Computed values

* tetragonal NaAlHfO4 [I-4, no. 82]: TM mean atomic volume 16 A^3/atom
* monoclinic SnGe5S2Te4 [Cm, no. 8], -2% strain applied along the [100] axis: PET-MAD-S 1.6 (machine-learned potential) (remark: doubtful: the cells may differ in a second way, such as a distortion that only some of them made, so their differences needn't come from the stated change) mean atomic volume 28 A^3/atom
* tetragonal Ca2GaSn [P4/mmm, no. 123]: HSE06 mean atomic volume 27 A^3/atom
* 1T-PdSe2 [P-3m1], at 10 GPa: PET-MAD-S 1.6 (machine-learned potential) mean atomic volume 18 A^3/atom [lab value: PdSe2 (Pbca) at ambient pressure: volume = 21.20 Å³/atom (diffraction)]
* tetragonal Rb2Sc2F4Br3Cl [I4mm, no. 107], (001)-plane biaxial strain: -3%: LDA mean atomic volume 22 A^3/atom
* rhombohedral TiTaC2 [R3m, no. 160]: r2SCAN+rVV10 mean atomic volume 11 A^3/atom
* trigonal Ta2NbSi2C5 [P3m1, no. 156]: PET-MAD-S 1.6 (machine-learned potential) mean atomic volume 13 A^3/atom
* rhombohedral LaGaO3 [R-3c, no. 167], at p = 15 GPa: LDA mean atomic volume 11 A^3/atom [lab value: LaGaO3 (R-3c) at ambient pressure: volume = 11.91 Å³/atom (diffraction)]